Simulation summary

compound & symmetry & method & result & lab value \\
\hline
rhombohedral AsBrHgPb & R3m, No. 160 & r2SCAN meta-GGA & energy of formation -0.27 eV/atom & - \\
2H-AsIn & - & HSE06 hybrid DFT & calculated band gap 0.23 eV & AsIn (wurtzite, P63mc): band gap 0.44 eV (nanostructure, 300 K, polarized photocurrent spectroscopy) \\
hexagonal Cl$_{2}$PPbSc & P-6m2, No. 187 & HSEsol & calculated band gap 1.62 eV & - \\
orthorhombic Hf$_{2}$MgO$_{5}$ & Cmcm, No. 63 & SevenNet-0 (machine-learned potential) & volume 13.5 Å³/atom & - \\